Calculated properties

Task: estimate the rVV10 result for a free-standing 2D crystal of rhombohedral Cu<sub>2</sub>SnCl<sub>6</sub> in R3 (2-layer-thick film).
Answer: calculated minimum direct energy gap 0.403 eV

Task: estimate the vdW-DF2 result for a gallium atom occupying a zinc lattice site (GaZn) in tetragonal Ti<sub>3</sub>WZn<sub>2</sub> in P4/mmm (1 in every 8 substituted).
Answer: DOS within ~0.4 eV of E<sub>F</sub> 0.870 states/eV per atom

Task: estimate the optB88-vdW result for a tin atom occupying an indium lattice site (SnIn) in tetragonal InAlBi<sub>2</sub> in I-42d (1 in every 8 substituted) (remark: doubtful: it includes the strain energy of another functional's geometry).
Answer: ΔE<sub>sub</sub> 0.3 eV

Task: estimate the HSE03 result for a scandium atom occupying a tantalum lattice site (ScTa) in tetragonal ZrTa<sub>4</sub> in I4/m (1 in every 20 substituted).
Answer: DOS within ~0.4 eV of E<sub>F</sub> 1.151 states/eV per atom

Q: What does HSE06 give for the (001) surface of RhCo3Ni2Al6 in C2/m (18.3 Å film) (remark: doubtful: it includes the strain energy of another functional's geometry)?
A: The surface energy γ is 2.0 J/m².

Q: What does vdW-DF-cx give for the (0001) face of hexagonal MoPt<sub>3</sub>Pd<sub>3</sub> in P6<sub>3</sub>/m (6.7 Å thick layer) (remark: doubtful: it includes the strain energy of another functional's geometry)?
A: The surface energy γ is 2.2 J/m².

Task: estimate the PBEsol result for the (110) face of cubic Rb<sub>2</sub>AgRhCl<sub>6</sub> in Fm-3m (14.0 Å thick layer).
Answer: CBM depth below vacuum 5.6 eV

Q: What does r2SCAN+SOC give for the (010) face of orthorhombic LaIrIn<sub>2</sub> in Cmcm (10.2 Å thick layer)?
A: The work function is 3.1 eV.

Q: What does PBEsol+D3(BJ) give for a neutral selenium-on-tin antisite (SeSn) (next to 5 S and 1 Se) in a sheet of Sn<sub>3</sub>S<sub>4</sub>Se<sub>2</sub> (simulation box of 27 atoms)?
A: The CBM depth below vacuum is 5.1 eV.

Task: estimate the r²SCAN result for CsKPdH4 in I-4m2 (remark: doubtful).
Answer: orientationally averaged effective hole mass (harmonic average) 8.147 m_0

Experiment gives VB2 (P6/mmm) a volume of 7.93 Å³/atom (295 K, diffraction).
Task: estimate the r²SCAN result for AlB2-type vanadium diboride in P6/mmm.
Answer: V/N 8 A^3/atom

Q: What does r2SCAN+SOC give for a neutral yttrium vacancy (Vac<sub>Y</sub>) in rhombohedral Y<sub>2</sub>VIr<sub>3</sub> in R-3m (simulation box of 24 atoms)?
A: The DOS within ~0.4 eV of E<sub>F</sub> is 0.641 states/eV per atom.

Task: estimate the HSE06 result for the (11-20) face of rhombohedral NbV<sub>2</sub>C<sub>2</sub> in R-3m (6.0 Å thick layer).
Answer: DOS within ~0.2 eV of E<sub>F</sub> 0.542 states/eV per atom

Q: What does PBEsol give for tetragonal BeZnCuGaSe<sub>4</sub> in I-4?
A: The orientationally averaged effective hole mass (harmonic average) is 0.287 m_0, the VRH shear modulus G is 34.19 GPa, the E<sub>Hill</sub> is 88.58 GPa, the ω<sub>max</sub>(Γ) of the simulation cell is 480.6 1/cm, the energy of mixing ΔE<sub>mix</sub> (reference states: Be<sub>2</sub>CuGaSe<sub>4</sub> and Zn<sub>2</sub>CuGaSe<sub>4</sub>, both in space group I-42m) is -2.941 meV/atom and the Poisson's ratio (Voigt–Reuss–Hill average) is 0.295.

Q: What does AM05 give for monoclinic La<sub>2</sub>Fe<sub>2</sub>Al<sub>2</sub>C in C2/m?
A: The DOS within ~0.4 eV of E<sub>F</sub> is 0.786 states/eV per atom.

Task: estimate the PBEsol result for the (110) surface of W5RuIr4 in P4/mmm (7.8 Å film).
Answer: surface energy γ 3.8 J/m²